compound, symmetry, case, functional, remark, result, measured
ScVNO, "R3m, no. 160", "(11-20) surface plane, slab thickness = 7.5 Å", PBE, doubtful: it includes the strain energy of another functional's geometry, E_surf 2.1 J m⁻², -
CsKBr2, P4/mmm, -, SevenNet-l3i5 (machine-learned potential), -, average volume per atom 38 A^3/atom, -
Mg4Se3Te, "Cm, no. 8", "(0 1 0) surface plane, slab thickness = 6.4 Å", SevenNet-l3i5+D3(BJ) (machine-learned potential), -, E_surf 0.6 J m⁻², -
Fe2PAsSe6, "Cm, no. 8", "isolated sheet, layer number N = 1", rev-vdW-DF2, -, avg. NN distance rNN 2.315 angstrom; vertical distance between the top and bottom atoms 3.089 angstrom; cell parameter a 6.225 angstrom, -
Sn2GeSeTe2, P3m1, "(11-20) surface, 4.3 Å film", PBEsol, -, electron affinity 3.9 eV, -
Ca3GaAl2Sb, Imm2, -, PBE, -, DOS near EF (about ±0.2 eV) 0.370 states/eV per atom; Voigt–Reuss–Hill shear modulus 26.94 GPa; Hill-averaged Young's modulus 66.28 GPa; Poisson's ratio (Voigt–Reuss–Hill average) 0.230; polycrystalline P-wave velocity 4.892 km/s; polycrystalline transverse sound velocity 2.896 km/s, -
LiCaP, "P-62m, no. 189", "(10-10) surface plane, slab thickness = 18.0 Å", LDA, -, electron affinity 2.1 eV, -
InGaAlSb3, P3m1, -, PBEsol, -, formation energy from the elements -0.1 eV/atom, -
FeNiI4, -, isolated sheet, PBEsol, "doubtful: the moment doesn't fit the electron count, so bands are partly filled on this k-mesh", largest single-site spin moment (m_max) 3.333 μB, -
Co2CSe, Pmn21, "(100) surface, 5.6 Å film", PBE, -, theoretical energy gap 0.0 eV, -
InAlPSb, "R3m, no. 160", -, SevenNet-l3i5+D3(BJ) (machine-learned potential), -, average volume per atom 27 A^3/atom, -
NaSbO2, C2/c, "(110) surface, 9.2 Å film", r²SCAN, -, avg. NN distance rNN 2.049 angstrom; separation of the film's two opposite outermost atomic planes 7.303 angstrom; minimum interatomic distance 1.962 angstrom, -
Co2PAs, Pmn21, "(010) surface, 15.6 Å film", PBEsol, -, E_surf 1.9 J m⁻², -
TaMo3S8, "P-6m2, no. 187", "iron dopant on a molybdenum site (site 1 of 2), on 1 of 9 sublattice sites", r2SCAN+rVV10, -, DOS near EF (about ±0.4 eV) 0.242 states/eV per atom; degree of spin polarisation around EF 24.93 %; cell spin magnetic moment 3.216 μB; largest single-site spin moment (m_max) 1.620 μB, -
Ga2SeS, -, "neutral Ga vacancy (next to 1 Ga and 3 Se) in a sheet, 36-atom cell", PBE, doubtful, cell spin magnetic moment 1 μB, -
Sc4O3Se2S, C2, "As substituting for Se, 1 in 8", PBE, -, theoretical widest gap in the density of states around EF 0.398 eV; theoretical highest occupied to lowest unoccupied eigenvalue gap 0.000 eV, -
CoP2 (cobalt diphosphide), "P21/c, no. 14", "(0 1 0) surface plane, slab thickness = 5.5 Å", PBE, -, avg. NN distance rNN 2.174 angstrom; separation of the film's two opposite outermost atomic planes 4.168 angstrom; minimum interatomic distance 2.151 angstrom, -
MgZnO2, "R-3m, no. 166", "nitrogen dopant on an oxygen site, +2.4% equibiaxial strain in (0001) ∥ cubic {111}, replacing 1 in every 14", PBEsol, -, cell spin magnetic moment 0.999 μB; largest single-site spin moment (m_max) 0.373 μB, -
TaIrS4, "Pmn21, no. 31", "isolated sheet, 2 ML", PBE0@PBE, "doubtful: the step to a band edge, which was taken from another method's bands, may not hold here", theoretical lowest direct bandgap 1.845 eV, -
InAl2BP4, "P3m1, no. 156", "(11-20) surface plane, slab thickness = 5.6 Å", PBEsol+D3, -, theoretical lowest direct bandgap 0.445 eV, -
TaSnSe4, P2/m, "Bi substituting for Sn, 1 in 4", PBE+D3(BJ), -, DOS near EF (about ±0.4 eV) 0.332 states/eV per atom, -
α-cesium perrhenate, "I41/amd, no. 141", "(0 0 1) surface plane, slab thickness = 14.7 Å", r²SCAN, -, avg. NN distance rNN 1.964 angstrom; separation of the film's two opposite outermost atomic planes 12.97 angstrom; minimum interatomic distance 1.738 angstrom, -
low cristobalite (silica), -, -, non-SCC DFTB (tight binding), -, average volume per atom 14 A^3/atom, "volume = 14.11 Å³/atom (10 K, diffraction)"
RbBa2PCl2, "P-6m2, no. 187", "(11-20) surface plane, slab thickness = 6.7 Å", PBE, -, ionization energy 2.4 eV, -